Mn2IrCo (No. 12), under biaxial strain of +3% in the (001) plane
functional: PBEsol
remark: not the ground state
density of states within about 0.2 eV of the Fermi energy: 1.494 states/eV per atom
mean Fermi speed: 2.744 10⁵ m/s
spin polarisation near the Fermi level: 9.31 %
largest on-site spin moment: 0.955 Bohr magnetons
E_strain: 30.72 meV/atom
average in-plane stress (tensile positive): 13.38 GPa

Ba4Zr3SnO12 (No. 123), under biaxial strain of -1% in the (001) plane
functional: r²SCAN
volume per atom: 14.5 Å³ per atom

Zn2Cd3S4Te (No. 119)
functional: PET-OMat-S (machine-learned potential)
Voigt–Reuss–Hill shear modulus: 19.35 GPa
VRH-averaged elastic modulus E: 51.79 GPa
C11: 85.53 GPa
C12: 28.08 GPa
C13: 45.53 GPa
C33: 70.26 GPa

Ti2NbAlC2 (P3m1)
functional: PBEsol
theoretical VBM–CBM gap: 0.00 eV

CoPtNi (P3m1), +1.5% uniaxial strain along [11-20]
functional: PBEsol
density of states within about 0.2 eV of the Fermi energy: 1.177 states/eV per atom
mean Fermi speed: 3.243 10⁵ m/s
spin polarisation near the Fermi level: -70.28 %
largest on-site spin moment: 1.805 Bohr magnetons
E_strain: 2.711 meV/atom
tension-positive uniaxial stress: 4.529 GPa

Pb2ZrTiO6 (No. 160)
functional: HSE06
theoretical VBM–CBM gap: 4.09 eV

marcasite FeS2
functional: PBE
formation energy from the elements: -0.52 eV per atom
expt.: formation enthalpy = -169.45 kJ/mol (marcasite, 298.15 K)

Ge6STe5 (P1), +1.5% biaxial strain in the (001) plane
functional: HSE06@PBE
theoretical minimum direct band gap: 0.887 eV

Hf2SSe3 (No. 156)
functional: GW (G0W0 from PBE)
theoretical minimum direct band gap: 2.098 eV
expt.: Hf2SSe3 (alloy, P-3m1): band gap = 1.35 eV (300 K, optical absorption edge)

Co3NiCu3In (No. 187)
functional: PBE
density of states within about 0.2 eV of the Fermi energy: 1.000 states/eV per atom
spin polarisation near the Fermi level: -62.56 %
largest on-site spin moment: 1.452 Bohr magnetons

fcc Th, initial structure: I4/mmm
functional: LDA
density of states within about 0.2 eV of the Fermi energy: 1.249 states/eV per atom
mean Fermi speed: 6.971 10⁵ m/s
Voigt–Reuss–Hill shear modulus: 47.37 GPa
VRH-averaged elastic modulus E: 113.5 GPa
C11: 97.85 GPa
C12: 45.18 GPa
expt.: shear modulus = 26.89 GPa (cubic, 298 K), Young's modulus = 72 GPa, C11 = 77.02 GPa (α, fcc, single crystal, 300 K), C12 = 48.9 GPa (single crystal, 298 K, adiabatic)

HfZrWMo3 (No. 160), under biaxial strain of -3% in the (0001) plane
functional: PET-OMat-S (machine-learned potential)
E_strain: 32.45 meV/atom
average in-plane stress (tensile positive): -9.765 GPa

LiInOTe (No. 25), under biaxial strain of -0.75% in the (001) plane
functional: PBE
unit cell dimension a: 3.729 angstrom
b-axis lattice constant: 4.107 angstrom
c-axis lattice parameter: 5.748 angstrom
density: 5.005 g/cm³
average nearest-neighbor distance ⟨dNN⟩: 2.315 angstrom
smallest first-neighbour distance of oxygen: 2.157 angstrom

WCu (No. 123)
functional: PBEsol
density of states within about 0.2 eV of the Fermi energy: 0.784 states/eV per atom
mean Fermi speed: 4.916 10⁵ m/s

BaSrZr2O6 (Fm-3m)
functional: PBEsol
volume per atom: 14.4 Å³ per atom

Sc2InN3 (No. 71), under biaxial strain of -1.2% in the (001) plane
functional: PBEsol
volume per atom: 11.5 Å³ per atom

ScGa2Al2N5 (R3m), at 2.5 GPa
functional: PBEsol
relative volume variation: -1.338 %

ScFeCl6, two-dimensional (2D) nanosheet, -1% equibiaxial in-plane strain
functional: PW91
remark: doubtful
hole conductivity effective mass (directional harmonic mean): 3.839 m0

GeZnO2 (No. 129)
functional: PBEsol
volume per atom: 14.6 Å³ per atom

Hf4SO7 (P1), -1% uniaxial strain along [010]
functional: PBE
remark: doubtful
effective mass of electrons: 1.08 m0

InGa3Se3S (No. 156), P = 4.5 GPa
functional: r2SCAN+D3(BJ)
volume per atom: 22.4 Å³ per atom

In2GaAlN4 (No. 40)
functional: LDA
theoretical VBM–CBM gap: 0.98 eV

Cs2AgSbBr6 (No. 225), cell parameters taken from Cs2AgSbI6
functional: r²SCAN
effective mass of electrons: 0.29 m0

NaCl-type BaSe
functional: PBE+D4
volume per atom: 36.0 Å³ per atom
expt.: volume = 35.94 Å³/atom (diffraction)

MnCl2, two-dimensional (2D) nanosheet
functional: PBE
IP: 6.37 eV

HgV2P2O10 (No. 43)
functional: PBE+U
largest on-site spin moment: 1.070 Bohr magnetons

TaReSe4 (No. 187), cell parameters taken from TiReSe4
functional: PBE
density of states within about 0.2 eV of the Fermi energy: 0.737 states/eV per atom

PbBaZr2O6 (No. 123), under uniaxial strain of -1% in the [100] direction
functional: PET-MAD-S 1.6 (machine-learned potential)
volume per atom: 14.5 Å³ per atom

MnFeAl2Sn2 (No. 115), under biaxial strain of -2.4% in the (001) plane
functional: MACE-MPA-0 (machine-learned potential)
E_strain: 7.926 meV/atom
average in-plane stress (tensile positive): -3.151 GPa

Li2MnO2F (No. 9), under biaxial strain of +2% in the (001) plane
functional: r²SCAN
net spin moment: 0.67 μ_B/atom

rocksalt InN, cell parameters taken from ScN
functional: r2SCAN+SOC
theoretical minimum direct band gap: 2.301 eV
expt.: unstrained InN (P63mc): band gap = 0.7 eV (photoluminescence)

NbSbBr (No. 156), under biaxial strain of +0.5% in the (0001) plane
functional: r2SCAN+rVV10
theoretical VBM–CBM gap: 0.00 eV